DFT results

* O2Ti(B) (C2/m, no. 12), (1 1 0) surface, film thickness 10.7 Å: PBEsol ionization energy 7.3 eV; vs expt.: TiO2 (P42/mnm): ionisation energy 8.2 eV ((110) face)
* orthorhombic BrGaS (Pmmn, no. 59): PBE+D3(BJ) formation energy -0.8 eV atom⁻¹